Within GGA-PBEsol, ordered Hf0.75Zr0.25N [No. 25] (lattice fixed to that of Hf3TiN4) is found to have an intrinsic resistivity at 300 K of 12.2 μΩ·cm.
LiGeNO [No. 59] was studied in r2SCAN+D3(BJ), where its mean atomic volume equals 8.5 Å³ per atom.
CaLa2Mg [P4/mmm] was studied in GGA-PBEsol, where its mean density of states in a window of roughly ±0.2 eV centred on EF equals 1.037 states/eV per atom, its avg. Fermi velocity vF equals 2.681 10⁵ m/s, its G_VRH equals 15.00 GPa, its E_Hill equals 38.05 GPa, its single-crystal elastic constant C11 equals 42.30 GPa and its single-crystal elastic constant C12 equals 23.53 GPa.
Within MACE-MPA-0 (machine-learned potential), Ti4RhAg [P4/mmm] is found to have a mean atomic volume of 16.3 Å³ per atom.
ordered In0.25Ga0.75Te0.75S0.25 [No. 156] ((0001)-plane biaxial strain: +1%) was studied in HSE06+D3, where its calculated smallest valence-to-conduction band gap at the same k-point equals 1.124 eV, its E_strain equals 1.575 meV/atom and its average in-plane stress (tensile positive) equals 0.897 GPa.
Within r²SCAN, the calcium gold copper silicide CaAuCuSi2 [No. 119] (lattice fixed to that of CaNiCuSi2) is found to have an intrinsic resistivity at 300 K of 7.9 μΩ·cm.
Within LDA, ordered In0.75Ga0.25Sb0.25As0.75 [No. 38] is found to have a mean atomic volume of 27.4 Å³ per atom.
the hafnium zirconium titanium nitride Hf2ZrTi3N6 [No. 12] (uniaxially strained by -0.8% along [100]) was studied in GGA-PBEsol (remark: without LO-TO splitting), where its highest-frequency Γ mode without LO–TO splitting equals 561 cm^-1.
the indium gallium aluminum arsenide In2Ga2Al3As7 [No. 160] was studied in r2SCAN+D3(BJ), where its mean atomic volume equals 24.0 Å³ per atom.
Within GGA-PBEsol, NbO-type WN ((001)-plane biaxial strain: -1%) is found to have a c-axis resistivity scaling figure of merit (ρ0λ) of 10.71 10⁻¹⁶ Ω m², an E_strain of 6.953 meV/atom and an average in-plane stress (tensile positive) of -10.06 GPa.
Within LDA, L12 NiAu3 [No. 221] is found to have an enthalpy of formation of 0.08 eV/atom.
Within GGA-PBEsol, Cd4Zn2STe5 [No. 156] is found to have a lowest Γ-point phonon frequency excluding acoustic modes (imaginary reported as negative) of 19.47 cm^-1.
Within DSH+SOC, K3Ta2PO9 [P-3m1] is found to have a calculated smallest valence-to-conduction band gap at the same k-point of 5.084 eV.
ordered AlAs0.8Sb0.2 [No. 44] was studied in HISS, where its calculated smallest valence-to-conduction band gap at the same k-point equals 1.761 eV and its harmonic average of the effective mass of holes over crystal directions equals 0.335 mₑ.
Within r²SCAN, the strontium aluminum oxide Sr3AlO [No. 221] is found to have a compression modulus of 43 GPa.
the vanadium boride VB2 [No. 166] was studied in GGA-PBEsol, where its Debye temperature ΘD from the average sound velocity equals 974.5 K. When VB2 (P6/mmm) is measured, the Debye temperature is 850 K (calorimetric, low-temperature specific heat).
the barium iridium oxide Ba3IrO6 [No. 12] was studied in HSE12s (remark: not the ground state), where its calculated bandgap equals 1.96 eV.
Within r2SCAN+rVV10, TiNi5 intermetallic [No. 65] (uniaxially strained by -2% along [001]) is found to have a mean atomic volume of 10.9 Å³ per atom.
ordered ZnS0.25Te0.75 [No. 38] was studied in Stillinger-Weber (force field), where its mean atomic volume equals 26.1 Å³ per atom.
Within r2SCAN+rVV10, NiIr5 [P-6m2] is found to have a calculated bandgap of 0.00 eV.
the silver copper aluminum oxide AgCuAl2O4 [No. 187] ((0001)-plane biaxial strain: -3.6%) was studied in M06-SX, where its calculated bandgap equals 2.85 eV.
MgCd2SeSTe [No. 8] ((001)-plane biaxial strain: +2%) was studied in PET-OMat-S+D3(BJ) (machine-learned potential), where its E_strain equals 3.594 meV/atom and its average in-plane stress (tensile positive) equals 1.016 GPa.
the calcium lanthanum indium oxide Ca2LaInO [No. 123] was studied in MACE-MPA-0 (machine-learned potential), where its highest zone-center phonon frequency of the computed cell equals 261.1 cm^-1.
Hg5SSe2Te2 [R3m] was studied in GGA-PBEsol, where its single-crystal elastic constant C44 equals 11.81 GPa, its polycrystalline Poisson's ratio ν (Hill average) equals 0.369, its polycrystalline longitudinal sound velocity equals 2.875 km/s, its speed of sound (shear waves, polycrystal) equals 1.308 km/s and its Debye temperature ΘD from the average sound velocity equals 140.8 K.
Within EAM (force field), Ti5CuAl4 intermetallic [No. 123] (remark: without LO-TO splitting) is found to have a highest-frequency Γ mode without LO–TO splitting of 288 cm^-1.
Ni5AuSn2 intermetallic [No. 38] was studied in optB88-vdW, where its mean density of states in a window of roughly ±0.2 eV centred on EF equals 0.614 states/eV per atom.
Within HSE, TiZnBi [I4/mmm] is found to have a mean atomic volume of 20.4 Å³ per atom.
ZrAuAl intermetallic [No. 63] was studied in r²SCAN, where its mean atomic volume equals 18.4 Å³ per atom.
Within HSE12s, the gold bismuth fluoride AuBiF4 [No. 141] is found to have a lowest Γ-point phonon frequency excluding acoustic modes (imaginary reported as negative) of -83.49 cm^-1.
GeS [Cmc21] was studied in optB86b-vdW, where its calculated smallest valence-to-conduction band gap at the same k-point equals 0.964 eV. Experiment gives GeS (Pnma) a smallest direct gap of 1.6 eV (single crystal, room-temperature absorption).
Within GGA-PBEsol, Sc2SbAsO6 [No. 160] is found to have a lowest Γ-point phonon frequency excluding acoustic modes (imaginary reported as negative) of 58.44 cm^-1.
BaSe2S [No. 9] was studied in RPA@r2SCAN (remark: doubtful: it includes the strain energy of another functional's geometry), where its enthalpy of formation equals -1.12 eV/atom.